Simulation summary

Band-to-band tunnelling model with HSE06 gap and PBE momentum matrix elements gives a wurtzite (2H) Al₃GaN₄ layer 10 µm thick with a dopant density of 2 × 10^15 cm^-3 a log10 tunnel current at BV of -15.3 A/cm². DFT-PBE predicts that the (10-11) surface of CsAu5Sn4 (P-3m1) (remark: perhaps lowered by a distortion) has a surface formation energy of 0.24 J m⁻². DFT-r2SCAN gives the (1 0 0) surface of Mo₃Sb₇ (trimolybdenum heptaantimonide) (Im3̄m) a vacuum work function of 4.73 eV. DFT-r2SCAN predicts that La2CuGaSi (Cmcm) has a magnetic moment per atom of 0.00 μ_B/atom. DFT-PBE predicts that BaIr₂ (P6/mmm) has a magnetic moment per atom of 0.00 μ_B/atom. Our DFT code (PBEsol) gives WSe2: monolayer WSe2 with 1 Au, 1 F and 2 W added, and 3 Se removed, structure 6db93f an energy change from the start of -4.39 eV. HSE06, with the vacuum from r2SCAN+rVV10 gives the (0001) surface of GaAlPSe (R3̄m) an ionization energy I from DFT-HSE06 of 4.98 eV and an electron affinity (EA) from the HSE06 hybrid functional of 3.35 eV. optB86b-vdW predicts that 3R-molybdenum(IV) selenide (R3m) has a volume of 20.5 Å^3/atom. DFT-r2SCAN gives Ti₃Ta₂Al₃ (P6₃/mcm) a volume of 17.3 Å^3/atom. r2SCAN+rVV10 gives antifluorite diberyllium carbide a magnetic moment per atom of 0.00 μ_B/atom. DFT-r2SCAN gives BaNi₁₂Be₆ (R3̄m) a D_calc of 6.99 g cm⁻³, an energy above the convex hull of competing phases of 177 meV per atom, a cohesive energy per atom of 4.36 eV atom⁻¹ and a DOS at E_F of 0.52 per eV per atom. rev-vdW-DF2 gives TmTe₃ (thulium tritelluride) (Cmcm) a formation enthalpy of -0.88 eV atom⁻¹. DFT-r2SCAN gives NiRuP (P6̄2m) a volume of 12.3 Å^3/atom. DFT-r2SCAN gives CaAuBi (F4̄3m) a volume of 27.4 Å^3/atom. When it is measured, the volume is 26.80 Å³/atom (diffraction). DFT-r2SCAN predicts that LaTaO₂F₄ (P6₃/m) has a formation enthalpy of -3.84 eV atom⁻¹. r2SCAN+rVV10 predicts that KAgCl₃ (R3̄c) has a D_calc of 3.36 g cm⁻³, an energy above the convex hull of competing phases of -24 meV per atom, a cohesive energy per atom of 2.93 eV atom⁻¹ and a DOS at E_F of 0.25 per eV per atom. the study of a defect (r2SCAN+rVV10, against HSE06's band edges) predicts that Br vacancy in Y2BrF5 (P21/c) has a formation energy of the defect with the Fermi level at mid-gap, under growth conditions that favour it of 0.34 eV. HSE06 defect energies with mass action predicts that niobium-doped WS₂ with a dopant concentration of 10^20.5 cm⁻³, grown at 1100 °C and anion share 0.9 (remark: an upper limit) has a log10 of the compensating charge density in cm⁻³ of 12. r2SCAN+rVV10 predicts that the (0001) surface of NaC₆ (R3̄m) (different surface termination) has a surface formation energy of 0.39 J m⁻². DFT-PBE gives the (1 1 1) surface of Ca₂PdPt (Fm3̄m) a surface formation energy of 0.83 J m⁻². r2SCAN+rVV10 predicts that BaZr₂SeS₃ (I4/mmm) has a formation enthalpy of -2.02 eV atom⁻¹. PBE spin-spin tensor gives VV (q = 0) in zinc-blende SiC with Ge and Sn on the cap and back sites, respectively, and strain components (+0.5%, +0.5%, +0.5%) a D value of 1427 MHz. r2SCAN+rVV10 predicts that the (1 3 1) surface of BaThBi₄ (Cmcm) has a surface formation energy of 0.59 J m⁻². DFT-r2SCAN gives Pt₂Si (diplatinum silicide) (I4/mmm) a formation enthalpy of -0.77 eV atom⁻¹. In the lab, it shows a formation enthalpy of -213.4 kJ/mol. VASP (PBEsol with hybrid band edges) predicts that sodium-doped SnS with a dopant concentration of 10^18.5 cm⁻³, grown at 700 °C and anion share 1 has a log₁₀ of the valence-band hole concentration in cm⁻³ of 19.88, a log10 of the compensating charge density in cm⁻³ of 14.66, a log₁₀ solid solubility (cm⁻³) of 20.55 and a dopant supersaturation of -0.599 eV. r2SCAN+rVV10 gives InAsO₄ (indium orthoarsenate) (Cmcm) a highest hole effective mass in any crystal direction of 5.04 mₑ, a vertical energy spacing from the valence band edge to the next band below of 0.47 eV, a minimum energy separation to the next conduction band for states near the CBM of 3.12 eV and a minimum splitting between the top two valence bands near the VBM of 0.25 eV. Our DFT code (PBEsol) predicts that Si: the Si(001) surface with 2 Br and 1 H added, and 2 Si removed, structure 5c6a05 has an energy change from the start of -0.09 eV. r2SCAN+rVV10 gives the (0 0 1) surface of Ce₂N₂Te (C2/m) a surface formation energy of 0.64 J m⁻². DFT-r2SCAN predicts that PdSeO₄ (palladium(II) selenate) (C2/c) has a magnetic moment per atom of 0.00 μ_B/atom. VASP (PBE, half hole) gives a surface composed of H₃CO–Si–O–Si–OH dimers a ΔBE(O 1s) of 0.44 eV and a right-atom Si 2p BE shift of 1.59 eV. DFT-r2SCAN gives a neutral O vacancy in AlAsO4 (P3121) a vacancy-induced change in total magnetic moment of 0.00 μ_B. DFT-r2SCAN gives Ca₃Y₂Pd₅ (P4/mmm) a D_calc of 6.39 g cm⁻³, an energy above the convex hull of competing phases of 10 meV per atom, a cohesive energy per atom of 4.27 eV atom⁻¹ and a DOS at E_F of 0.44 per eV per atom.